First-principles data

r²SCAN+rVV10 predicts that CuAuSn (space group I4/mmm) has a N(E) within ~0.2 eV of E$_{F}$ of 0.278 states/eV per atom. revPBE predicts that rutile OsO$_{2}$ has a N(E) within ~0.2 eV of E$_{F}$ of 0.462 states/eV per atom. PBEsol gives C15 HfNi$_{2}$ (space group Fd-3m) a N(E) within ~0.2 eV of E$_{F}$ of 0.642 states/eV per atom, a Hill shear modulus of 90.76 GPa, an isotropic Young's modulus in the Voigt–Reuss–Hill (VRH) scheme of 236.0 GPa, a c$_{11}$ of 303.7 GPa, a c$_{12}$ of 143.1 GPa and a c$_{44}$ of 98.48 GPa. LDA gives TaP2 (space group P6/mmm) a N(E) within ~0.2 eV of E$_{F}$ of 0.625 states/eV per atom, a mean Fermi speed of 7.058 10⁵ m/s, an orientationally averaged unscreened plasma frequency of 9.379 eV, an in-plane Drude plasma frequency of 9.148 eV, a free-carrier plasma energy in the c direction of 9.827 eV and an orientation-averaged ρλ product of 5.349 10⁻¹⁶ Ω m². r²SCAN+rVV10+SOC predicts that Cu$_{2}$AgSn (space group P-6m2) has a N(E) within ~0.2 eV of E$_{F}$ of 0.409 states/eV per atom and a mean Fermi speed of 9.176 10⁵ m/s. r2SCAN gives NiB (space group Cmcm) (-2.4% biaxial strain in the (100) plane) a N(E) within ~0.2 eV of E$_{F}$ of 0.278 states/eV per atom, a mean Fermi speed of 4.625 10⁵ m/s, an orientationally averaged unscreened plasma frequency of 4.943 eV, an orientation-averaged ρλ product of 11.26 10⁻¹⁶ Ω m², an energy relative to the unstrained structure of 13.29 meV per atom and an average in-plane stress (tensile positive) of -11.77 GPa. LDA predicts that body-centered tetragonal In (+2.4% [100] uniaxial strain) has a N(E) within ~0.2 eV of E$_{F}$ of 0.429 states/eV per atom, a mean Fermi speed of 15.44 10⁵ m/s, an orientationally averaged unscreened plasma frequency of 11.01 eV and an orientation-averaged ρλ product of 6.759 10⁻¹⁶ Ω m². In the lab, unstrained In (I4/mmm) shows a plasma energy of 10.9 eV (unrestricted Drude plus two-Lorentz fit). PW91 predicts that LiGa2 (space group Fm-3m) (on the lattice of AuGa2) has a N(E) within ~0.2 eV of E$_{F}$ of 0.449 states/eV per atom, a mean Fermi speed of 10.99 10⁵ m/s, a c$_{11}$ of 21.49 GPa, a c$_{12}$ of 22.47 GPa and a c$_{44}$ of -1.97 GPa. optB88-vdW gives TiN (in the TiC lattice) a N(E) within ~0.2 eV of E$_{F}$ of 0.473 states/eV per atom and a mean Fermi speed of 6.415 10⁵ m/s. PBEsol gives ScNi2Sn (space group Fm-3m) (on the lattice of ScNi2Ga) a N(E) within ~0.2 eV of E$_{F}$ of 0.574 states/eV per atom, a mean Fermi speed of 3.836 10⁵ m/s and a maximum site-projected spin moment of 0.000 μB. r2SCAN gives LaAuGe (space group P6$_{3}$mc) (-0.8% [0001] uniaxial strain) (remark: doubtful) a N(E) within ~0.2 eV of E$_{F}$ of 0.168 states/eV per atom. vdW-DF-cx predicts that NiAs-type NiTe (remark: doubtful) has a N(E) within ~0.2 eV of E$_{F}$ of 0.650 states/eV per atom and a mean Fermi speed of 4.496 10⁵ m/s. WC predicts that PdPtGe (space group I-4m2) has a N(E) within ~0.2 eV of E$_{F}$ of 0.276 states/eV per atom and a mean Fermi speed of 9.777 10⁵ m/s. PBE gives cubic ReO$_{3}$ (space group Pm-3m) (at 20 GPa) a N(E) within ~0.2 eV of E$_{F}$ of 0.198 states/eV per atom and a mean Fermi speed of 9.388 10⁵ m/s. PBEsol predicts that CsCdH$_{3}$ (space group Pm-3m) has a N(E) within ~0.2 eV of E$_{F}$ of 0.081 states/eV per atom, a Hill shear modulus of 27.00 GPa, an isotropic Young's modulus in the Voigt–Reuss–Hill (VRH) scheme of 66.19 GPa, a c$_{11}$ of 62.67 GPa, a c$_{12}$ of 29.00 GPa and a c$_{44}$ of 37.06 GPa. PBEsol gives TiTaNb$_{2}$ (space group P4mm) a N(E) within ~0.2 eV of E$_{F}$ of 1.605 states/eV per atom, a mean Fermi speed of 3.984 10⁵ m/s, an orientationally averaged unscreened plasma frequency of 7.005 eV, an in-plane Drude plasma frequency of 7.240 eV, a free-carrier plasma energy in the c direction of 6.508 eV and an orientation-averaged ρλ product of 4.811 10⁻¹⁶ Ω m².